| Formula | Space group | System | Theory | Remark | Result | measured |
|---|---|---|---|---|---|---|
| MgInNO | Pmc21 | - | DFT-LDA | - | theoretical direct band gap 0.496 eV | - |
| Au2ZnSiTe4 | I-42m, no. 121 | - | HSE06 hybrid DFT | doubtful: the gap is so narrow that the bands may be inverted | orientationally averaged effective hole mass (harmonic average) 0.083 m_e | - |
| TaNi | P4/nmm, no. 129 | - | r2SCAN meta-GGA | - | a-axis length 3.140 Å; lattice parameter c 5.782 Å; density ρ 13.96 g/cc; mean NN distance 2.570 Å; minimum first-shell distance around Ni 2.570 Å; longest center-to-vertex distance in the Ni coordination polyhedron 2.634 Å | - |
| MgAl2O4 | Imma, no. 74 | in the MgGa2O4 lattice | r²SCAN+D3(BJ)-ATM | - | theoretical direct band gap 4.925 eV | - |
| MgCdHg2S4 | Pm, no. 6 | - | r2SCAN meta-GGA | - | conduction-band effective mass 0.14 m_e | - |
| Ti2Si | I4/mcm, no. 140 | - | r²SCAN+D3(BJ)+SOC | - | atomic volume 15.1 A^3/atom | - |
| Ti2NbV2Fe | C2/m | -3% biaxial strain in the (100) plane | r2SCAN meta-GGA | doubtful: the average over energy may be far from the value at the Fermi level itself, and can even change the other way | average DOS within approximately ±0.2 eV of the Fermi level 0.824 states/eV per atom | - |
| YCuMnGe2 | I-4m2, no. 119 | - | HISS | - | magnetization M 0.82 μB per atom | - |
| InB2NSb2 | Cm | - | r2SCAN meta-GGA | - | density ρ 5.777 g/cc; mean NN distance 2.013 Å; a-axis length 12.00 Å; b-axis length 2.838 Å; lattice parameter c 6.757 Å; conventional unit cell angle β 100.3 degrees | - |
| TaIrCoNi | I-4m2, no. 119 | - | HSE06 hybrid DFT | without LO-TO splitting | highest Γ-point phonon frequency 218 cm⁻¹ | - |
| Hf2V3Co | R-3m | +1% uniaxial strain along [11-20] | optPBE-vdW | - | atomic volume 15.7 A^3/atom | - |
| half-Heusler NbIrGe | - | - | TM | - | conduction-band effective mass 0.24 m_e | - |
| PbMg3SeTe3 | Pmm2, no. 25 | - | SevenNet-l3i5 (machine-learned potential) | - | heat of formation -0.77 eV atom⁻¹ | - |
| ordered Mo0.25W0.75N | Amm2, no. 38 | - | DFT (PBEsol) | - | elastic Debye temperature θ_D 537.2 K | - |
| BaCa4Te5 | C2/m | -3% biaxial strain in the (001) plane | r2SCAN meta-GGA | - | theoretical direct band gap 2.329 eV | - |
| BaSiP2O8 | C2/m, no. 12 | -3% strain along the [010] axis, no transverse cell relaxation | AK13 | - | ⟨ε_∞⟩ 2.629; n_∞ (orientational average) 1.621 | - |
| cadmoselite (CdSe) | - | (10-10) biaxial strain, ε_∥ = +2%, ε_⊥ = 0 | r2SCAN meta-GGA | - | mean NN distance 2.687 Å; minimum first-shell distance around Cd 2.687 Å; longest center-to-vertex distance in the Cd coordination polyhedron 2.703 Å | - |
| KRbIn2As2O | Cm | - | HSE06 hybrid DFT | - | density ρ 4.530 g/cc; mean NN distance 2.526 Å; a-axis length 12.99 Å; b-axis length 4.278 Å; lattice parameter c 8.001 Å; conventional unit cell angle β 121.0 degrees | - |
| α-GaN | - | strained +1.5% in shear between [0001] and [1-100] | r2SCAN meta-GGA | - | frequency of the lowest Γ-point optical mode (negative values denote imaginary frequencies) 136.2 cm⁻¹; directionally averaged lattice thermal conductivity κ_L at 300 K 231.9 W/(m·K); 300 K lattice thermal conductivity (LTC) transverse to the c axis 235.8 W/(m·K); c-axis phonon thermal conductivity κ_ph at T = 300 K 224.1 W/(m·K); direction-averaged lattice contribution to the thermal conductivity at 300 K with every element isotopically pure 323.1 W/(m·K) | GaN (P63mc): thermal conductivity = 2 W/(cm K) (single crystal, 1e+18 carriers per cm³, in the basal plane, 298 K, n-type, laser flash); unstrained GaN (P63mc): thermal conductivity = 2 W/(cm K) (approximate); unstrained GaN (wurtzite, P63mc): thermal conductivity = 225 W/(m K) (along c, low defect density, natural isotopes) |
| TaSi2CGe2 | Imm2, no. 44 | - | DFT (PBEsol) | - | B_0 111 GPa | - |
| Ti2VSi6 | C222 | - | DFT (PBEsol) | without LO-TO splitting | highest Γ-point phonon frequency 420 cm⁻¹ | - |
| HfPt2Ga | P63/mmc, no. 194 | - | HSE06 hybrid DFT | - | frequency of the lowest Γ-point optical mode (negative values denote imaginary frequencies) 62.94 cm⁻¹ | - |
| KCaBiI6 | P312, no. 149 | biaxial ε_∥ = +1.6%, (0001) plane | r2SCAN meta-GGA | - | a-axis length 8.109 Å; lattice parameter c 7.499 Å; density ρ 4.082 g/cc; mean NN distance 3.164 Å; minimum first-shell distance around Bi 3.108 Å; longest center-to-vertex distance in the Bi coordination polyhedron 3.108 Å | - |
| CuAu-type CuGaSe2 | - | - | rVV10 | - | atomic volume 23.2 A^3/atom | CuGaSe2 (I-42d): volume = 21.76 Å³/atom (293 K, diffraction) |